Computed values

Compound, Space group, Case, Functional, Remark, Result, expt.
Ga3AsSb2, Imm2, -1.6% uniaxial strain along [100], PET-OMAD-S (machine-learned potential), -, lowest optical phonon at the zone centre (negative if imaginary) 56.96 cm⁻¹, -
fluorite-type scandium dihydride, -, -, SevenNet-l3i5 (machine-learned potential), without LO-TO splitting, highest zone-center phonon frequency 1387 cm⁻¹, -
NiFe, #12, +1.6% strain applied along the [001] axis, DFT (PBE), -, volume 11.4 Å³ per atom, unstrained NiFe (P4/mmm): volume 11.49 Å³/atom (diffraction)
AuSbO2, #166, -, DFT (PBE), doubtful, density of states within about 0.2 eV of the Fermi level 0.060 states/eV per atom, -